First-principles data

Ga2Al3P4As (R3m); PBEsol; V/N 20.8 Å³ per atom
tetragonal PbTiO3 (P4mm); rev-vdW-DF2; V/N 12.7 Å³ per atom; vs experiment: volume 12.67 Å³/atom (158 K, diffraction)
Ti3VO6 (Pm); PET-OMat-S (machine-learned potential) (remark: doubtful: it relaxed to a cell whose proportions differ from the given one's by over 8%); V/N 11.5 Å³ per atom
TiMoN2 (P6_3/mmc), (0001) in-plane biaxial strain of -1%; PET-OMat-S (machine-learned potential); V/N 9.7 Å³ per atom